First-principles data

1. gamma-MnS (space group P6₃mc, hexagonal): mBEEF (remark: not the ground state) cell volume per atom 22.5 A^3/atom; vs observed: MnS (F-43m): volume = 21.95 Å³/atom (diffraction)
2. Mn₂S₃ (space group R-3c, rhombohedral): MACE-MPA-0 (machine-learned potential) cell volume per atom 16.3 A^3/atom
3. Fe₂Mn (space group Fmmm, orthorhombic), -0.8% biaxial strain in the (001) plane: PBEsol cell volume per atom 10.6 A^3/atom
4. Al₂Ga₃N₃Sb₂ (space group Cm, monoclinic): r2SCAN cell volume per atom 17.5 A^3/atom
5. MgAl2PbO6 (space group R3): PBEsol cell volume per atom 10.1 A^3/atom
6. CaF₄Mg (space group Cmcm, orthorhombic): PET-MAD-S 1.6 (machine-learned potential) cell volume per atom 12.9 A^3/atom
7. alpha-As₂Te₃, +1% uniaxial strain along [001]: rev-vdW-DF2 cell volume per atom 28.9 A^3/atom; vs observed: unstrained As2Te3 (C2/m): volume = 28.25 Å³/atom (diffraction)
8. Ag₆O₇Si₂ (space group P2/c, monoclinic), +1.5% uniaxial strain along [010]: PET-MAD-S 1.6 (machine-learned potential) cell volume per atom 13.5 A^3/atom; vs observed: unstrained Ag6O7Si2 (P2/c): volume = 13.57 Å³/atom (diffraction)